Computed values

| Crystal | Space group | System | Theory | Remark | Result | experiment |
|---|---|---|---|---|---|---|
| Ce2AuP2O | C2/m, #12 | - | MACE-MPA-0 (machine-learned potential) | - | cell volume per atom 19.7 Å³/atom | volume 20.25 Å³/atom (293 K, diffraction) |
| LiSeAsS | Pm | neutral Se-on-S antisite, 48-atom cell | HSEsol | - | calculated largest energy gap near the Fermi level 0.516 eV; calculated HOMO-LUMO gap 0.516 eV | - |
| Ca2CrTaO6 | C2/m | Ni substituting for Cr, 1 in 4 | r²SCAN | not the ground state | lattice parameter a 9.414 Å; lattice parameter b 5.465 Å; c-axis lattice parameter 5.471 Å; average distance from the impurity site to the 6 nearest atoms 2.009 Å; volume change per atom -0.267 % | - |
| Ga3PSb2 | P3m1, #156 | neutral V_Ga center (next to 4 Sb), 24-atom simulation cell | LDA | - | electronic density of states near the Fermi level (within about 0.4 eV) 0.319 states/eV per atom | - |
| Nb3Mo3CoAl | R3 | Pd substituting for Co, 1 in 4 | SOGGA | - | electronic density of states near the Fermi level (within about 0.4 eV) 1.072 states/eV per atom; near-EF spin polarization 0.21 %; cell spin magnetic moment 5.931 μB; maximum spin magnetic moment on a single atom 1.114 μB | - |
| Ba4NiPt7P12 | P-1, #2 | - | PET-OMat-S (machine-learned potential) | - | cell volume per atom 22.8 Å³/atom | - |
| SrAg3Ga9 | P-1 | neutral Ga vacancy (5-fold site), 26-atom cell, from the pure elements | HSE06 | doubtful: it includes the strain energy of another functional's geometry | E_f 0.21 eV | - |
| cubic Laves phase YbIr2 | - | neutral Ir_Yb center, 24-atom host supercell, Ir-rich regime | HSE06 | doubtful: it includes the strain energy of another functional's geometry | E_f 2.14 eV | - |